Simulation summary

Q: What does HSE06@PBE give for a nanosheet of platinum disulphide (PtS2) (ε_biax = +4.8% in plane)?
A: The computed Eg (direct) is 2.080 eV.

Q: What does GGA-PBEsol give for a sheet of CdBi2Se4 (on the lattice of PbBi2Se4)?
A: The computed Eg (direct) is 1.129 eV.

Task: estimate the HSEsol result for RuSe2 (Pnnm) (on the lattice of FeSe2).
Answer: computed Eg (direct) 2.222 eV

Experimentally, unstrained SiO2 (P42/mnm) has an optical gap of 8.75 eV (single crystal, 290 K, optical absorption threshold).
Q: What does HSE06 hybrid DFT give for silicon(IV) oxide (SiO2) (Pna21, #33) ([100], [010] shear strain component = +1.5%)?
A: The computed Eg (direct) is 7.440 eV.

Measurements on unstrained AlP (F-43m) find a smallest direct gap of 3.6 eV (298 K, at zone centre).
Task: estimate the PBEsol+D3 result for zinc-blende aluminum monophosphide (uniaxially strained by +3% along [001]).
Answer: computed Eg (direct) 3.017 eV

Experimentally, unstrained RbCl (NaCl type, Fm-3m) has a band gap of 8.2 eV.
Q: What does GW (G0W0@PBE) give for rock-salt rubidium chloride (Fm-3m, #225) ((001) biaxial strain, ε∥ = +3%, ε⊥ = 0)?
A: The computed Eg (direct) is 7.583 eV.

Q: What does HSE06@PBE give for beryllium dichloride (BeCl2) (P3121, #152)?
A: The computed Eg (direct) is 7.905 eV.

When unstrained SiC (3C, F-43m) is measured, the smallest direct gap is 6.0 eV (298 K).
Task: estimate the GFN1-xTB (tight binding) result for 3C-carborundum ([001], [110] shear strain component = +3.6%).
Answer: computed Eg (direct) 3.680 eV

Q: What does GGA-PBE give for CdSc2O4 (R3m, #160)?
A: The computed Eg (direct) is 3.029 eV.

Q: What does HSE06@PBE give for ZrSiO4 (P4/nbm) (+1.5% shear strain between [100] and [001])?
A: The computed Eg (direct) is 5.563 eV.

Task: estimate the r2SCAN meta-GGA result for a nanosheet of Na2H6SnO6.
Answer: computed Eg (direct) 4.755 eV

Q: What does GW (G0W0@LDA) give for Ga2CS (P3m1, #156)?
A: The computed Eg (direct) is 1.689 eV.

Q: What does HSE06@PBE give for Sn3Ge3N8 (R3) (-2.4% biaxial strain in the (0001) plane)?
A: The computed Eg (direct) is 2.115 eV.

Q: What does GW (G0W0@PBEsol) give for CdSn3O4 (Cm)?
A: The computed Eg (direct) is 1.296 eV.

Task: estimate the PBE0@PBE result for Ca4HfN4 (P-1) (-1% biaxial strain in the (100) plane).
Answer: computed Eg (direct) 3.068 eV

Q: What does DFT-LDA give for Ga3AlPAs3 (Cm, #8)?
A: The computed Eg (direct) is 0.558 eV.